DFT results

With DFT (PBEsol), we obtain for the (100) surface of Si2CGe [Pmn21] (6.7 Å film) an electron affinity of 4.6 eV.

Measurements on GeTe (R3m) find an electron affinity of 4.2 eV (2e+20 carriers per cm³, from Al-Al2O3-GeTe junction, tunnelling). Calculations on the (11-20) surface plane of α-GeTe [#160] (12.5 Å thick film) with DFT (r2SCAN) yield an electron affinity of 4.0 eV.

In the lab, GaP (F-43m) shows an electron affinity of 3.8 eV. With DFT (PBE), we obtain for the (10-10) surface plane of wurtzite GaP (6.7 Å thick film) an electron affinity of 3.8 eV.

Calculations on a 2D sheet of Ge₄SSe₃ [#26] (1 layer thick) with rev-vdW-DF2 yield an electron affinity of 3.5 eV.

Calculations on a 2D sheet of InGaS₂ [#160] (layer count 3) with PBE0@PBE (remark: doubtful) yield an electron affinity of 3.7 eV.

In the lab, InSb (zincblende, F-43m) shows an electron affinity of 4.72 eV (300 K). With DFT (PBE), we obtain for the (10-10) surface plane of wurtzite InSb (8.1 Å thick film) an electron affinity of 3.9 eV.

In experiments on SnSe2 (P-3m1), the electron affinity is 5.18 eV (n-type). Calculations on a 2D sheet of 1T-SnSe₂ [#164] (layer count 5) with DFT-LDA yield an electron affinity of 5.5 eV.

With DFT (PBEsol), we obtain for the (010) surface of InAl2P2As [Imm2] (12.0 Å film) an electron affinity of 4.5 eV.

Calculations on the (100) surface plane of Cd₅S₄Se [#44] (4.2 Å thick film) with DFT (PBEsol) yield an electron affinity of 3.9 eV.

With DFT (r2SCAN), we obtain for a sheet of Sn2Ge2P2IBr (remark: doubtful) an electron affinity of 4.2 eV.

Calculations on the (110) surface plane of Pb₄TeSSe₂ [#99] (15.4 Å thick film) with DFT (PBEsol) yield an electron affinity of 4.0 eV.

Calculations on a sheet of α-As2Te3 [C2/m] (1 layer) with PBE+D3(BJ) yield an electron affinity of 4.0 eV.

Calculations on the (11-20) surface plane of NaAlSSe [#160] (5.4 Å thick film) with DFT (PBE) yield an electron affinity of 2.8 eV.

Calculations on a (001)-oriented film of RbF (approximately 11 Å thick, with Ag on the outermost Rb sites) with PBE+D3 yield an electron affinity of 4.5 eV.

Calculations on a 2D sheet of tetradymite-type Bi₂Te₂Se (1 layer thick) with DFT (r2SCAN) yield an electron affinity of 4.5 eV.

Calculations on the (001) surface of CuP2 [P21/c] (13.9 Å film) with DFT (PBE) yield an electron affinity of 5.1 eV.

In experiments on the (110) surface of GaSb (F-43m), the electron affinity is 4.06 eV (single crystal, (110) face, photoelectric threshold minus gap). With DFT (PBEsol), we obtain for the (110) surface plane of GaSb (4.3 Å thick film) an electron affinity of 3.9 eV.

With optB88-vdW, we obtain for the (11-20) surface plane of wurtzite MgSe (6.3 Å thick film) an electron affinity of 3.2 eV.

With PBE+D3, we obtain for a 2D sheet of In₂SeS [#164] (layer count 3) (remark: doubtful) an electron affinity of 4.6 eV.

Calculations on the (010) surface plane of Sr₂CN₂Cl₂ [#12] (4.2 Å thick film) with r2SCAN+D4 yield an electron affinity of 1.6 eV.

With DFT (PBE), we obtain for Br_S (site 2 of 3) in a sheet of W₂MoS₃Se₃ (site fraction 1/9) an electron affinity of 3.8 eV.

With DFT (PBEsol), we obtain for the (11-20) surface plane of Ga₃PAsSb [#156] (4.1 Å thick film) an electron affinity of 3.8 eV.

With HSE06@PBE, we obtain for the (11-20) surface plane of ferroelectric LiTaO₃ (10.3 Å thick film) an electron affinity of 2.7 eV.

With PBE+rVV10L, we obtain for a 2D sheet of CdI2-type HfS₂ (layer count 4) an electron affinity of 5.2 eV.